{"formula": "WGe", "sg": "Pmma", "xc": "GGA-PBE", "volume [Å³/atom]": 15.5}
{"formula": "GaIn₃Se₄", "sg": "#156", "xc": "PBE+D3(BJ)", "volume [Å³/atom]": 28.2}
{"formula": "NiIr₁₁", "sg": "#187", "xc": "optB88-vdW", "volume [Å³/atom]": 14.5}
{"formula": "NbAu7", "sg": "Im-3m", "xc": "revPBE", "volume [Å³/atom]": 18.4}
{"formula": "perovskite VSrO₃", "xc": "GGA-PBE", "volume [Å³/atom]": 11.5, "measured": "volume 11.32 Å³/atom (diffraction)"}
{"formula": "VTaSe₅", "sg": "#107", "case": "at 1.5 GPa", "xc": "GGA-PBEsol", "volume [Å³/atom]": 35.1}
{"formula": "PbSiGe₂", "sg": "#156", "case": "-2.25% uniaxial strain along [0001]", "xc": "GGA-PBE", "volume [Å³/atom]": 26.9}
{"formula": "Mo", "xc": "r²SCAN", "volume [Å³/atom]": 15.7, "measured": "volume 15.58 Å³/atom (diffraction)"}